{"formula": "Li₂BaTe₂", "sg": "P3̄m1", "xc": "diffusion Monte Carlo on cohesion (with LDA's fixed nodes, against r2SCAN)", "correction by diffusion Monte Carlo to the cohesive energy [eV per atom]": 0.09}
{"formula": "Hg₂Cd₂ZnSe₅", "sg": "C2", "xc": "r2SCAN+rVV10", "energy of formation [eV per atom]": -0.5}
{"formula": "LaAuSb₂", "sg": "P4/nmm", "measured": "band gap = 0 eV (a metal, no gap)", "xc": "rev-vdW-DF2", "theoretical band gap [eV]": 0.0}
{"formula": "CuZn₂AlS₄", "sg": "I4̄2m", "xc": "AFQMC on cohesion (against r2SCAN)", "correction by AFQMC to the cohesive energy [eV per atom]": 0.02}
{"formula": "Ba₂PCl", "sg": "R3̄m", "case": "carriers: holes", "xc": "PBEsol, with the gap widened to HSE06's", "electronic permittivity with the gap widened to HSE06's": 4.9, "static permittivity with the gap widened to HSE06's": 19.0}
{"formula": "Fe₂CoSn", "sg": "F4̄3m", "case": "(111)-oriented surface", "xc": "DFT-r2SCAN", "surface energy [J/m²]": 1.7}
{"formula": "Ca₅Al₂Bi₆", "sg": "Pbam", "case": "(130)-oriented surface", "xc": "DFT-r2SCAN", "work function [eV]": 4.1}
{"formula": "wolframite-type scandium tantalate", "sg": "P2/c", "case": "(010)-oriented surface", "xc": "DFT-r2SCAN", "surface energy [J/m²]": 1.1}